Computed values

CsPbBrCl2 perovskite (space group P4/mmm) by DFT (PBEsol) (remark: doubtful: it includes the strain energy of another functional's geometry) -> formation enthalpy -1.48 eV per atom
ordered Sn0.25Ge0.5Si0.25O2 (space group Pmmm), biaxial ε∥ = -0.75%, (001) plane by DFT (PBE) -> static dielectric constant ε0 16.1
Ga4P3As (space group R3m) by DFT (PBE) -> computed band-gap energy 1.02 eV [measured: GaP0.75As0.25 (alloy, F-43m): band gap 2.12 eV (300 K, indirect, single-crystal epitaxial film, optical measurement)]
Pb3ZrTi2O9 (space group P4mm), ε_[001] = +1.6%, uniaxial by DFT (PBE) -> average lateral strain -0.321 %
TiNbN2 (space group P4/mmm) by DFT (PBEsol) -> DOS within ~0.2 eV of EF 0.453 states/eV per atom, ⟨vF⟩ 8.023 10⁵ m/s
BiSbSeTe2, two-dimensional crystal, -3% in-plane biaxial strain by r2SCAN+D3(BJ) -> hole effective mass (harmonic mean over directions) 0.266 m_e, strain-induced change in total energy 16.52 meV per atom, average in-plane stress σ2D (+ tensile, − compressive) -2.939 N/m
AuFeF4 (space group I4/mcm) by DFT (r2SCAN) -> maximum spin magnetic moment on a single atom 4.230 μ_B
Ge15Si (space group Pm), -4.5% uniaxial strain along [010], other dimensions held by DFT (PBEsol) -> average nearest-neighbor distance ⟨dNN⟩ 2.403 Å, shortest bond length from Si to its first coordination sphere 2.379 Å, largest Si–ligand distance in the first coordination shell 2.407 Å
KBiSn2O6 (space group Amm2), pressurized to 8 GPa by PBE0@PBE -> computed band-gap energy 4.44 eV
Cs2TeSe2 (space group Cmc21), ε_[010] = +1.6%, uniaxial by PET-OMAD-S (machine-learned potential) -> cell volume per atom 36.6 Å³ per atom
Al2AsSb (space group R3m) by PET-MAD-S 1.6 (machine-learned potential) -> bulk modulus B 58 GPa
Bi2S2ICl (space group Pmn21) by r2SCAN+D3(BJ) -> effective mass of electrons 0.44 m_e
SrEuAl8 (space group Cmmm), -1.5% biaxial strain in the (001) plane by DFT (PBE) -> maximum spin magnetic moment on a single atom 6.542 μ_B, strain-induced change in total energy 3.661 meV per atom, mean biaxial stress (tension positive) -1.824 GPa
Hf2Ti3Mo3N8 (space group Pm), uniaxial ε_[001] = +1.5%, ε⊥ = 0 by DFT (PBE) -> DOS within ~0.4 eV of EF 0.366 states/eV per atom, strain-induced change in total energy 2.432 meV per atom, uniaxial stress σ (positive in tension) 5.002 GPa
wurtzite GaN (space group P63mc), +3.6% shear strain between [0001] and [11-20] by RPBE -> computed lowest direct band-gap energy E_dir 1.539 eV [measured: unstrained GaN (wurtzite, P63mc): band gap 3.51 eV (2 K)]
zirconium monocarbide (space group P63mc), at the lattice parameters of SnC by RPBE -> computed band-gap energy 0.60 eV